revPBE gives the (111) surface of cubic Mg3Sc [#221] (thickness t = 10.3 Å) a D(E) averaged from about 0.2 eV below to about 0.2 eV above EF of 0.949 states/eV per atom.

PET-OMAD-S (machine-learned potential) predicts that fluorite-type cobalt disilicide has a cell volume per atom of 12.5 Å3/atom. When it is measured, the volume is 12.87 Å³/atom (diffraction).

r2SCAN+D3(BJ) predicts that TaWS2Se2 [P3m1] has a D(E) averaged from about 0.4 eV below to about 0.4 eV above EF of 0.337 states/eV per atom.

MACE-MPA-0 (machine-learned potential) predicts that a neutral S monovacancy in defect chalcopyrite cadmium thioaluminate [#82] (supercell size: 35 atoms, reference: pure elements) has an E_form of 3.31 eV.

DFT (PBE) gives Ge2SnN4 [I-42d] a cell volume per atom of 12.8 Å3/atom.

MEAM (force field) predicts that the (111) surface of fcc rhodium (thickness t = 15.3 Å) has a γ_surf of 2.60 J/m2.

DFT (PBEsol) predicts that Ti3CN2 [C2/c] has a D(E) averaged from about 0.4 eV below to about 0.4 eV above EF of 0.335 states/eV per atom.

PBE+D3(BJ) gives P substituting for Te (next to 3 Pd) in PdPtTe2 [R3m] (1 in 14) a ΔE_sub of 0.70 eV.

rev-vdW-DF2 gives a 2D slab of orthorhombic silicon phosphide [#36] (2 ML) a calculated energy band gap of 1.54 eV. In experiments on bulk SiP (Cmc21), the band gap is 1.71 eV.

DFT (PBE) gives hexagonal C2SiTi [#186] a Debye characteristic temperature from elastic data of 687.0 K.

DFT (PBE) gives Y2Pt2BiSb [R3m] a length of lattice vector a of 4.721 angstrom and a c-axis length of 23.17 angstrom.

MACE-MPA-0 (machine-learned potential) predicts that the (100) surface of monoclinic N5Nb2Ta2Ti [#12] (thickness t = 3.5 Å) has a γ_surf of 1.78 J/m2.

DFT (PBEsol) gives the (001) surface of monoclinic Co2GeS2Se [#4] (thickness t = 5.5 Å) an average nearest-neighbour interatomic distance of 2.189 angstrom, a film thickness (nucleus to nucleus) of 3.988 angstrom and a shortest interatomic distance of 2.116 angstrom.

PBE+D3(BJ) gives Mg at the Li position in orthorhombic CLi [#71] (doped with 6.25% magnesium and biaxially strained by -1.5% in the (100) plane) a calculated widest DOS gap near the Fermi level EF of 2.963 eV and a calculated energy separation between the highest filled and lowest empty states of 0.000 eV.

SevenNet-l3i5+D3(BJ) (machine-learned potential) predicts that the (11-20) surface of 2H-copper indium oxide [#194] (thickness t = 5.0 Å) has a γ_surf of 1.05 J/m2.

PET-OMat-S (machine-learned potential) gives the (11-20) surface of rhombohedral ordered In0.2Al0.8Sb [#160] (thickness t = 4.4 Å) a γ_surf of 0.41 J/m2.

DFT (PBE) gives monoclinic Li3PS3Se [#8] (remark: doubtful) a direction-averaged hole mass mh (harmonic mean) of 1.449 m₀.

DFT (r2SCAN) predicts that Sn at the Ga position (next to 4 Sb) in trigonal AsGa3Sb2 [#156] (substituted fraction x = 1/12) has a D(E) averaged from about 0.4 eV below to about 0.4 eV above EF of 0.122 states/eV per atom.

SevenNet-l3i5 (machine-learned potential) gives orthorhombic Al4CuTi [#38] a formation energy per atom of -0.28 eV atom⁻¹.

DFT (PBE) gives Ga at the Si position in orthorhombic GeNiPdSi [#31] (substituted fraction x = 1/8) a ΔE_sub of -0.10 eV.

HSE06@PBE gives the (001) surface of Ruddlesden-Popper Ba2SnO4 [I4/mmm] (19.8 Å film) a calculated energy band gap of 4.11 eV.

DFT (r2SCAN) predicts that the (100) surface of tetragonal Ni2RuSi6 [#139] (thickness t = 5.8 Å) has a workfunction of 5.00 eV.

DFT (PBE) predicts that monoclinic ordered MgGeAs1.5P0.5 [#5] has a mean P–neighbor distance (4 nearest neighbors) of 2.465 angstrom and a mean As–neighbor distance (4 nearest neighbors) of 2.552 angstrom.

DFT (PBEsol) predicts that I substituting for Se (site 1 of 3) in W2Se3Te [P-3m1] (1 in 18) (remark: doubtful: it includes the strain energy of another functional's geometry) has a ΔE_sub of 1.78 eV.